NiCo3Si8 (Cmmm), -0.8% biaxial strain in the (001) plane by DFT-PBEsol -> N(E) within ~0.4 eV of E_F 0.280 states/eV per atom, E(ε) − E(0) 1.751 meV per atom, average in-plane stress (σ_xx + σ_yy)/2 (tensile > 0) -2.624 GPa
hexagonal ScAlSb2 (No. 186) by r2SCAN+D3(BJ) (remark: doubtful: the gap is so narrow that the bands may be crossed or inverted) -> theoretical E_gap 0.1 eV
tetragonal Cu2RhCo4Ni (No. 123), using the Ir2RhCo4Ni cell parameters by DFT-PBEsol -> total magnetic moment per atom 1.0 μB/atom
orthorhombic Ag3CuSe2 (No. 72) by HSEsol -> theoretical min. direct gap 1.406 eV
tetragonal BeAg2HfS4 (No. 121) by DFT-HSE06 (remark: doubtful: it includes the strain energy of another functional's geometry) -> ΔE_f -0.9 eV per atom
rhombohedral ZrSnSi4CGe5 (No. 146) by DFT (LDA) (remark: doubtful: it includes the strain energy of another functional's geometry) -> ΔE_f 0.3 eV per atom
trigonal SrHfN2O8 (No. 147) by DFT-PBEsol -> ΔE_f -1.5 eV per atom
monoclinic Ca8Te3SeH8 (No. 12) by DFT-r2SCAN -> cell volume per atom 19 Å3/atom
Au2Cr2O7 (C2/m) by SevenNet-0 (machine-learned potential) (remark: doubtful: it relaxed to a cell whose proportions differ from the given one's by over 8%) -> shear modulus (VRH average) 13.79 GPa, modulus of elasticity (Hill average) 35.30 GPa, Voigt-Reuss-Hill Poisson ratio ν_VRH 0.280, v_L (polycrystal) 2.797 km s⁻¹, polycrystalline transverse sound velocity 1.546 km s⁻¹, Θ_D (elastic) 203.7 K
monoclinic In2Si2S5O (No. 8) by SevenNet-l3i5 (machine-learned potential) -> cell volume per atom 21 Å3/atom
monoclinic ordered Cs0.5Rb0.5Ag3Te2 (No. 12) by DFT (LDA) -> harmonic average of the effective mass of holes over crystal directions 0.572 m_e
tetragonal Ru7Pt (No. 123) by DFT (LDA) (remark: doubtful: it includes the strain energy of another functional's geometry) -> ΔE_f 0.1 eV per atom
tetragonal FeRhPd2 (No. 123), using the FeRhNi2 cell parameters by TPSS -> N(E) within ~0.2 eV of E_F 0.869 states/eV per atom, mean Fermi velocity ⟨v_F⟩ 3.633 10⁵ m/s, spin polarization near E_F -7.03 %, maximum site-projected spin moment 2.982 μB
rhombohedral Ti3O (No. 155), under 6 GPa by DFT-r2SCAN -> N(E) within ~0.4 eV of E_F 0.649 states/eV per atom
triclinic SrMg2Ti2O7 (No. 1) by DFT (LDA) (remark: doubtful: it includes the strain energy of another functional's geometry) -> ΔE_f -3.5 eV per atom
orthorhombic FePtNiSi3 (No. 25) by optB88-vdW -> N(E) within ~0.2 eV of E_F 0.653 states/eV per atom
tetragonal ordered Cs0.25K0.25Na0.5MgAs (No. 107) by DFT-PBEsol -> m_e* 0.12 m_e
tetragonal Pb2YFe3O8 (No. 123) by DFT-PBEsol -> N(E) within ~0.4 eV of E_F 0.411 states/eV per atom, spin polarization near E_F -59.43 %, maximum site-projected spin moment 3.031 μB
In7Pb5 (Pmm2) by WC -> N(E) within ~0.4 eV of E_F 0.463 states/eV per atom
orthorhombic Ga3P2As (No. 71) by DFT-HSE06 -> theoretical E_gap 0.0 eV
hexagonal RePt5 (No. 189) by AM05 -> theoretical E_gap 0.0 eV
tetragonal Rh8Ge (No. 139) by DFT-PBEsol -> cell volume per atom 14 Å3/atom
tetragonal La2InO2 (No. 139), (001) biaxial strain, ε = +0.8% by DFT-HSE06 -> N(E) within ~0.2 eV of E_F 0.568 states/eV per atom, E(ε) − E(0) 1.222 meV per atom, average in-plane stress (σ_xx + σ_yy)/2 (tensile > 0) 0.872 GPa
triclinic ordered Sr0.5Ca0.5Ti2O5 (No. 1), (100) biaxial strain, ε = -2% by GLLB-SC -> theoretical E_gap 5.3 eV
trigonal SrScNi2Ga2 (No. 164), using the SrScPt2Ga2 cell parameters by PBEsol+DMFT -> theoretical E_gap 0.0 eV
rhombohedral Sn4HgSe2Te3 (No. 160) by DFT-PBEsol -> N(E) within ~0.2 eV of E_F 0.179 states/eV per atom
monoclinic C26H20N2O4S4 (No. 15) by optB88-vdW (remark: doubtful: it includes the strain energy of another functional's geometry) -> ΔE_f -0.2 eV per atom
Sr2La2NiW2O12 (R-3m) by DFT-HSE06 -> total magnetic moment per atom 0.1 μB/atom; vs measured: Sr2La2NiW2O12 (R-3): saturation moment per atom = 0.1016 μB (powder, 2 K, SQUID saturation magnetization)
monoclinic KPbCoH6 (No. 8) by DFT (LDA) (remark: doubtful) -> harmonic average of the effective mass of holes over crystal directions 1.731 m_e
triclinic Zn3SnHg2S6 (No. 1), uniaxial [100] strain of -2.4% by DD-r2SCANH -> theoretical E_gap 1.5 eV
triclinic C16H11N3 (No. 2), under 4 GPa by HLE16 (remark: doubtful) -> m_e* 6.46 m_e
InSe (P63mc) by RS-DDH -> theoretical E_gap 1.2 eV; vs measured: InSe (γ, R3m): band gap = 1.25 eV (single crystal, 298 K, PL peak energy, exfoliated multilayer flake about 20 nm thick, photoluminescence)